Simulation summary

Crystal	Space group	Case	Theory	Result	lab value
Li2P2S6	P2_1/c, #14	-	r2SCAN+rVV10	volume 20.4 Å³/atom	Li2P2S6 (C2/m): volume 20.67 Å³/atom (diffraction)
Ag2SiS3	P21/c	-	r2SCAN	magnetic moment 0.00 μB/atom	-
beta-cupric selenide	-	gap: HSE06, wavelength: 450, period: 100, width: 30, height: 150	Meep, on r2SCAN	wire-grid extinction ratio at 450 nm 8.5 dB; wire-grid transmittance at 450 nm 71 %	-
montroydite (mercury monoxide)	Pnma, #62	-	r2SCANh	formation energy -0.38 eV/atom	formation enthalpy -21.6 kcal/mol (yellow form)
InZr3N2	P6_3/mmc, #194	-	PBEsol	density 7.56 g/cm³; energy above competing phases 28 meV/atom; states at Fermi level 0.55 per eV per atom	-
Ti6VIr5	Cmmm	-	r2SCAN	formation energy -0.86 eV/atom	-
CsCl-type ruthenium monoaluminide	-	spin-orbit: if heavy	anisotropic Eliashberg theory in r2SCAN	superconducting temperature by anisotropic Eliashberg theory in r2SCAN, with any correction for spin-orbit coupling 0.3 K	-
Ga2GeTe	I-42d, #122	-	r2SCAN	volume 26.5 Å³/atom	-
Ca2FeMoO6	P2_1/c, #14	-	r2SCAN	density 4.76 g/cm³; energy above competing phases 11 meV/atom; cohesive energy 5.73 eV/atom; states at Fermi level 0.21 per eV per atom	-
Y4Ni3Al16(001) surface	P4/mmm, #123	no spin	r2SCAN	surface energy 1.13 J/m2	-
Hf3Zn5	Cmcm, #63	-	r2SCAN+rVV10	magnetic moment 0.00 μB/atom	-
ordered PdIn0.5Ga0.5	P6_3/mmc, #194	-	G0W0@r2SCAN	lifetime of electrons at 2 eV by G0W0 17.3 fs; inelastic mean free path of electrons at 2 eV by G0W0 14.5 nm; inelastic mean free path of electrons at 5 eV by G0W0 2.5 nm; lifetime of holes at 2 eV by G0W0 17.9 fs; inelastic mean free path of holes at 2 eV by G0W0 4.2 nm	-